Calculated properties

crystal; symmetry; measured; functional; ΔHf [eV/atom]
cubic CaGa2; Fd-3m, cubic; CaGa2 (P63/mmc): formation enthalpy = -116 kJ/mol (give or take 0.05, at 298 K, by liquid-gallium solution calorimetry); DFT-LDA; -0.52